Calculated properties

Task: estimate the LDA result for Ce1 Cu1 Ge2 Mn1 [I-4m2].
Answer: net magnetization 0.7 μ_B/atom

Q: What does LDA give for carbon disulfide (CS₂) [P4₂/mnm] (remark: without LO-TO splitting)?
A: The highest Γ-point phonon frequency is 1527 1/cm.
Experimentally, CS2 (Cmce) has a highest zone-centre phonon of 1530 cm⁻¹ (ATR infrared).

Task: estimate the r2SCAN result for Ca1 Ge4 La1 Ru4 [P4/mmm].
Answer: minimum optical phonon frequency ω_min at the Γ point (imaginary modes negative) 70.04 1/cm

Task: estimate the PBEsol+DMFT result for Fe2 Ru5 Si1 [Pbam] (remark: not the ground state).
Answer: largest screened d-shell local moment in the paramagnetic phase 1.880 μB and largest instantaneous d-shell magnetic moment 2.431 μB

Task: estimate the PBEsol result for Hg1 In1 La1 S3 [Cmcm].
Answer: heat of formation -1.0 eV/atom

Q: What does PBEsol0 give for Ca1 Fe1 N2 Sr1 [C2/m]?
A: The calculated minimum vertical band gap is 3.005 eV and the maximum atom-resolved spin moment is 3.209 μB.

Q: What does rVV10 give for C₁₆H₂₂O₈ [P-1] (remark: doubtful)?
A: The cell length a is 6.521 Å.
Experiment gives it a = 7.752, b = 9.354, c = 6.814 Å (293 K, X-ray diffraction, on the paper's own axes).

Q: What does r2SCAN give for Cs2 Rb2 Se1 Te1 [P2₁/m]?
A: The harmonic average of the effective mass of holes over crystal directions is 3.190 mₑ and the ΔE relative to the Imma configuration is -0.377 meV atom⁻¹.

Q: What does PET-OMat-S (machine-learned potential) give for Ge7 Si1 Sn8 [P3m1] (biaxially strained by +0.5% in the (11-20) plane)?
A: The V/N is 30 Å3/atom.

Q: What does MACE-MPA-0 (machine-learned potential) give for Ba1 Cd1 Se4 Ti1 [P2₁/m] (biaxially strained by -1% in the (100) plane) (remark: doubtful: it relaxed to a cell whose proportions differ from the given one's by over 8%)?
A: The strain energy per atom is 0.423 meV atom⁻¹ and the direction-averaged in-plane stress σip (positive for tension) is -0.214 GPa.

Task: estimate the vdW-DF3-opt2 result for As2 Ca1 Cu2 [P4/nmm].
Answer: V/N 18 Å3/atom

Q: What does HSE12s give for LaZn2SbAs [P4/nmm]?
A: The calculated bandgap is 0.0 eV.

Task: estimate the PET-OMAD-S (machine-learned potential) result for C3 Nb1 Ta3 W2 [P3m1] (P3m1 chemical order, 12% hetero-pairs).
Answer: V/N 13 Å3/atom

Task: estimate the RPA@r²SCAN result for LaIrSiP [P4/nmm].
Answer: heat of formation -1.2 eV/atom

Task: estimate the r2SCAN result for Co2 Fe1 Mn1 Ni4 [Pmm2].
Answer: net magnetization 1.6 μ_B/atom

Q: What does r2SCAN give for Cu2 S4 Si1 Sr1 [I-42m]?
A: The heat of formation is -1.0 eV/atom.

Q: What does PBEsol give for Pt3 Ti2 W1 [P3m1] (pressure: 9 GPa)?
A: The net magnetization is 0.1 μ_B/atom.

Q: What does SG4 give for Ni2Pd2Au3In2 [P-1] (P-1 order with 43% unlike pairs) (remark: doubtful: it includes the strain energy of another functional's geometry)?
A: The ΔE relative to the Cm configuration is -13.88 meV atom⁻¹.

Q: What does r2SCAN give for trirutile zinc tantalate (biaxially strained by +0.5% in the (100) plane)?
A: The calculated minimum vertical band gap is 3.364 eV.
Experiment gives unstrained ZnTa2O6 (Pbcn) a band gap of 4.36 eV.

Task: estimate the SevenNet-l3i5 (machine-learned potential) result for Cr1 P1 Ru1 [Pnma] (biaxially strained by +2.4% in the (001) plane).
Answer: strain energy per atom 8.464 meV atom⁻¹ and direction-averaged in-plane stress σip (positive for tension) 4.295 GPa

Q: What does r2SCAN give for magnesium metastannate (MgSnO₃) [P4mm]?
A: The me* is 0.25 mₑ.

Q: What does PBEsol give for P6 V5 [Cmmm]?
A: The calculated bandgap is 0.0 eV.

Q: What does HSE06+D3 give for C₂H₆Zn [P2₁/c] (remark: doubtful)?
A: The harmonic average of the effective mass of holes over crystal directions is 2.776 mₑ.

Task: estimate the MACE-MPA-0 (machine-learned potential) result for Al4 As3 Ga2 N3 [Cm] (remark: doubtful: it relaxed to a cell whose proportions differ from the given one's by over 8%; without LO-TO splitting).
Answer: highest Γ-point phonon frequency 682 1/cm

Q: What does PET-OMat-S (machine-learned potential) give for Sc3S4 [C2/m] (-2.25% biaxial strain in the (010) plane, other dimensions held)?
A: The strain energy per atom is 10.71 meV atom⁻¹ and the direction-averaged in-plane stress σip (positive for tension) is -3.974 GPa.

Q: What does PBEsol give for Gd1 Mn2 Si2 [I4/mmm] (biaxially strained by -0.8% in the (001) plane)?
A: The average DOS within approximately ±0.2 eV of the Fermi level is 0.536 states/eV per atom, the electron spin polarization in an energy window around EF is 1.58 %, the maximum atom-resolved spin moment is 6.765 μB, the strain energy per atom is 1.558 meV atom⁻¹ and the direction-averaged in-plane stress σip (positive for tension) is -2.028 GPa.

Task: estimate the PBEsol result for Al8 Ni1 Ta2 Ti1 [Fmmm] (Fmmm chemical order, 80% hetero-pairs).
Answer: average DOS within approximately ±0.4 eV of the Fermi level 0.495 states/eV per atom and ΔE relative to the Pmm2 configuration 35.71 meV atom⁻¹

Q: What does HSE06 give for C1 La1 Mn2 Si2 Y1 [Cm]?
A: The heat of formation is -0.1 eV/atom.

Q: What does r2SCAN give for Ag2 As1 Bi1 Se4 [Imma] (pressure: 2 GPa)?
A: The cell length a is 7.897 Å, the lattice parameter b is 8.103 Å, the c-axis lattice parameter is 11.29 Å, the ρ_calc is 7.497 g/cc, the mean NN distance is 2.792 Å and the minimum distance from Ag to its nearest neighbors is 2.755 Å.

Task: estimate the r2SCAN result for Ta4IrZn3 [Pmmm].
Answer: minimum optical phonon frequency ω_min at the Γ point (imaginary modes negative) 91.82 1/cm

Task: estimate the PET-OMat-S (machine-learned potential) result for Br2 Fe2 O4 Sr3 [I4/mmm] (in the Sr₃Fe₂O₄Cl₂ lattice).
Answer: bulk modulus K 77 GPa

Task: estimate the PBEsol result for Ag1 Br2 Cl2 Li1 Rb2 [Pmm2].
Answer: optical extinction coefficient at a wavelength of 193 nm 0.670